Calculated properties

At the HSEsol level, RbInSe2 (C2/c) shows a calculated minimum direct band gap of 2.56 eV, a volumetric mass density of 4.52 g cm⁻³ and an energy above the lowest-energy combination of other phases of -67 meV/atom.

At the HSE06 level, cubic Ra2DyBiO6 (#225) (remark: 4f levels left out) shows a calculated minimum direct band gap of 3.78 eV.

At the HSEsol level, tetragonal LuOBr (#129) shows a calculated minimum direct band gap of 5.52 eV, a volumetric mass density of 7.56 g cm⁻³ and an energy above the lowest-energy combination of other phases of 13 meV/atom.

Experiment gives BaSO3 (P21/m) a density of 4.44 g/cm³ (monoclinic, 298 K). At the HSE06 level, monoclinic BaSO3 (#11) shows a calculated minimum direct band gap of 5.90 eV, a volumetric mass density of 4.36 g cm⁻³ and an energy above the lowest-energy combination of other phases of 92 meV/atom.

According to HSE06, triclinic Na7NbSiSe8 (#1) has a calculated minimum direct band gap of 2.56 eV and a volumetric mass density of 3.25 g cm⁻³.

At the HSE06 level, Li2LuScO4 (P2/c) shows a calculated minimum direct band gap of 6.02 eV.

According to HSE06, Cs2Re2Se5 (R-3c) has a calculated minimum direct band gap of 1.71 eV.

At the r2SCANh level, RbCu3O2 (P-3m1) shows a calculated minimum direct band gap of 2.54 eV and a volumetric mass density of 4.34 g cm⁻³.

At the HSE06 level, orthorhombic AlSI (#29) shows a calculated minimum direct band gap of 4.21 eV.

According to HSE06, tetragonal Ba3In2O5F2 (#139) has a calculated minimum direct band gap of 4.30 eV.

According to HSE06, orthorhombic CsRaCl3 (#62) has a calculated minimum direct band gap of 6.13 eV.

At the HSE06 level, cubic K2MgCoF6 (#225) shows a calculated minimum direct band gap of 5.17 eV.

At the PBE level, BeSiN2 (P3m1) shows a calculated minimum direct band gap of 5.56 eV.

In the lab, PbWO4 (I41/a) shows an optical gap of 4.3 eV (exciton peak from polarized reflectivity). According to HSE06, PbWO4 (I41/amd) has a calculated minimum direct band gap of 4.78 eV.

When KAgCO3 (phase not stated) is measured, the density is 3.769 g/cm³. At the r2SCANh level, orthorhombic KAgCO3 (#73) shows a calculated minimum direct band gap of 3.57 eV, a volumetric mass density of 3.99 g cm⁻³ and an energy above the lowest-energy combination of other phases of -37 meV/atom.

According to HSE06, monoclinic Bi2ThSbO4F5 (#11) has a calculated minimum direct band gap of 4.28 eV and a calculated band gap with SOC of 3.75 eV.